First-principles data

compound & space group & case & expt. & functional & result \\
\hline
O-bridged dimer NC-Si-O-Si-Br (ε = +1.5%) & - & - & - & VASP (PBE, half hole) & N 1s shift -1.08 eV; Si 2p shift of the right atom 1.47 eV \\
Os(0001) surface under +1% strain at 25 °C and 10 Pa & - & - & - & our DFT code (PBE) & lowest exchange energy with the second layer 0.00 eV; barrier of O + H 1.61 eV; barrier of OH + H 0.82 eV; log10 of the cleaning time in seconds 13.4 \\
I$_2$Pb & Fm$\bar{3}$m, no. 225 & - & - & r2SCAN+rVV10 & net moment 0.00 μB per atom \\
Er$_2$NiSn$_6$ & Cmmm, no. 65 & - & - & LDA & energy of formation -0.52 eV per atom \\
LuOs$_2$Zr & Fm$\bar{3}$m, no. 225 & - & - & r2SCAN & net moment 0.00 μB per atom \\
GeI$_4$Mg & C2/m, no. 12 & - & - & HSE06+D3 & theoretical least direct gap 2.87 eV; density 5.05 g/cm³; energy above competing phases 4 meV/atom \\
BBa$_3$BiO$_3$(001) surface & P$\bar{4}$2$_1$m, no. 113 & - & - & r2SCAN+rVV10 & surface energy 0.48 J/m² \\
BiLuO$_4$ & P4/nbm, no. 125 & - & - & r2SCAN+rVV10 & net moment 0.00 μB per atom \\
F$_6$InSc(01$\bar{1}$2) surface & R$\bar{3}$, no. 148 & against: GaAs & - & band alignment (HSE06, as a correction to r2SCAN+rVV10) & barrier for electrons from GaAs by HSE06 -0.13 eV; barrier for holes from GaAs by HSE06 7.03 eV; limiting barrier from GaAs by HSE06 -0.13 eV \\
kieserite-type MgSeO4·H2O & C2/c & - & - & PBEsol & theoretical least direct gap 3.68 eV \\
Ca$_3$Cl$_3$P perovskite & - & - & - & HSE06 & theoretical band gap 2.75 eV \\
Ti2Hg2C & P-3m1 & - & - & r2SCAN & volume 16.1 Å³ per atom \\
CsPt$_2$Sn(0001) surface & R$\bar{3}$m, no. 166 & - & - & PBE & work function 1.81 eV \\
GaS$_2$Zr & R$\bar{3}$m, no. 166 & - & - & r2SCAN+rVV10 & density 4.66 g/cm³; energy above competing phases 218 meV/atom; cohesive energy 4.95 eV/atom; states at Fermi level 0.40 per eV per atom \\
delafossite AgRhO2 & R-3m & - & - & r2SCAN & density 7.91 g/cm³; energy above competing phases -1 meV/atom; cohesive energy 4.22 eV/atom \\
AlRbSi(001) surface & P4/nmm, no. 129 & - & - & PBE & work function 1.45 eV \\
AcTcSi & P4/nmm & - & - & r2SCAN & energy of formation -0.54 eV per atom \\
Ba2CuMoO6 & I4/mmm & - & - & r2SCAN+U & volume 13.4 Å³ per atom \\
BaSr2SiO5 & I4/mcm & - & - & r2SCAN, with faces that a learned potential relaxed and DFT didn't & formation energy of a 5 nm particle, from slabs that a learned potential relaxed and DFT didn't -3.079 eV per atom \\
Bi4Si3O12 & I-43d & - & optical gap = 4.35 eV (single crystal, transmission cut-off wavelength) & DD-r2SCANH with spin-orbit coupling & theoretical band gap 5.82 eV \\
rocksalt SSr & - & - & smallest direct gap = 4.83 eV (NaCl type, single crystal, 2 K, direct gap at X point) & HSE06 & theoretical least direct gap 3.99 eV \\
ordered USb$_{1.5}$As$_{0.5}$ & P$\bar{4}$m2, no. 115 & - & - & r2SCAN & volume 26.5 Å³ per atom \\
Ba$_3$NaO$_6$Sb & R$\bar{3}$c, no. 167 & - & - & r2SCAN & net moment 0.00 μB per atom \\
Mg-ZIF with F at the 2-, 4- and 5-positions of the linker & - & - & - & PBE perturbation theory with r2SCAN-D4 force constants & static permittivity 1.86 \\
CaO$_2$Zn & R$\bar{3}$m, no. 166 & - & - & r2SCAN & volume 11.5 Å³ per atom \\
BiMn2O6 & P-31m & - & - & r2SCAN+U & energy of formation -1.65 eV per atom \\
NbSnZr & I4/mmm, no. 139 & - & - & r2SCAN & energy of formation -0.47 eV per atom \\
CsMgP(001) surface & P4/nmm, no. 129 & - & - & r2SCAN+rVV10 & ionization potential 1.46 eV \\
HRbSeSi(001) surface & P2$_1$/m, no. 11 & - & - & r2SCAN+rVV10 & surface energy 0.18 J/m² \\
CsCl-type LuRh(110) surface & - & - & - & PBE & work function 3.79 eV \\
melilite-type Ca$_2$O$_7$Si$_2$Zn(101) surface & - & - & - & r2SCAN & surface energy 0.94 J/m² \\
NV⁻ center in 3C-SiC with three Sn cap atoms under (−2, −2, 0)% strain & - & - & - & VASP (PBE, k-mesh) & zero-phonon line 0.8604 eV; radiative lifetime 158 ns; Stark dipole along z 2.47 D \\